Compound & Space group & System & Theory & Remark & Result & measured \\
\hline
Be4Se3S & P-43m & - & GGA-PBEsol & - & Hill shear modulus 56.40 GPa; Young's modulus E in the Hill approximation 138.0 GPa; frequency of the highest optical mode at Γ in the computed cell 624.9 cm-1; ΔE$_{mix}$ vs. F$\bar{4}$3m BeSe and F$\bar{4}$3m BeS 10.72 meV/atom; Poisson's ratio (Voigt–Reuss–Hill average) 0.224; isotropic aggregate V$_P$ 6.369 km s⁻¹ & - \\
AuAg$_2$Sn & P3m1 & - & SevenNet-0 (machine-learned potential) & - & frequency of the lowest Γ-point optical mode (negative values denote imaginary frequencies) 34.41 cm-1 & - \\
BeTe (beryllium telluride) & F$\bar{4}$3m & - & PET-OMAD-S+D3(BJ) (machine-learned potential) & - & volume 21 Å³/atom & - \\
thortveitite-type scandium pyrosilicate & - & - & GGA-PBEsol & - & crystal density 3.387 g/cc; average nearest-neighbour interatomic distance 1.715 Å; unit-cell parameter a 6.487 Å; cell length b 8.502 Å; unit-cell parameter c 4.702 Å; β (conventional cell) 102.6 ° & density 3.39 g/cm³, a = 6.503, b = 8.498, c = 4.682 Å (structure refinement, on the paper's own axes) \\
beta-LiAl & Fd-3m & - & r²SCAN & - & volume 16 Å³/atom & - \\
GaInBP$_3$ & P3m1 & - & GGA-PBE & doubtful: the gap is so narrow that the bands may be inverted & hole eff. mass (directional harmonic avg.) 0.203 m_e & - \\
zinc-blende boron nitride & - & -1% biaxial strain in the (001) plane & HSE06@PBE & - & calculated lowest direct bandgap 10.60 eV & BN (hexagonal (layered), P63/mmc): smallest direct gap 6.42 eV (film, 300 K, photocurrent excitation spectroscopy) \\
AgCuIn2 & P3m1 & - & r²SCAN+SOC & doubtful: it includes the strain energy of another functional's geometry & E$_f$ 0.1 eV per atom & - \\
CaF2-type cobalt disilicide & - & at 5 GPa & GGA-PBEsol & - & volume 12 Å³/atom & CoSi2 (Fm-3m) at ambient pressure: volume 12.87 Å³/atom (diffraction) \\
Al$_3$NAs$_2$ & I$\bar{4}$m2 & - & PET-OMAD-S (machine-learned potential) & - & Hill shear modulus 46.42 GPa; Young's modulus E in the Hill approximation 119.1 GPa; single-crystal elastic constant C11 168.9 GPa; single-crystal elastic constant C12 49.18 GPa; single-crystal elastic constant C13 71.78 GPa; single-crystal elastic constant C33 108.8 GPa & - \\
rock-salt strontium monoxide & - & - & GW (G₀W₀@PBE) & - & calculated bandgap energy 4.9 eV & band gap 5.8 eV \\
rutile-type silicon(IV) oxide & - & +2% uniaxial strain along [100], other dimensions held & B3LYP & - & calculated bandgap energy 7.7 eV & unstrained SiO2 (P42/mnm): optical gap 8.75 eV (single crystal, 290 K, optical absorption threshold) \\
HfZr2C2N & P3m1 & - & PET-OMAD-S (machine-learned potential) & - & frequency of the lowest Γ-point optical mode (negative values denote imaginary frequencies) 119.1 cm-1 & - \\
AlB2-type yttrium diboride & - & -1.5% biaxial strain in the (10-10) plane & PET-MAD-S 1.6 (machine-learned potential) & without LO-TO splitting & maximum zone-center phonon frequency (no LO-TO splitting) 627 cm-1 & - \\
CuIr & P$\bar{6}$m2 & - & DFT-LDA & - & frequency of the lowest Γ-point optical mode (negative values denote imaginary frequencies) 110.6 cm-1 & - \\
InB3N4 & P-43m & - & GGA-PBEsol & - & electron band mass 0.92 m_e & - \\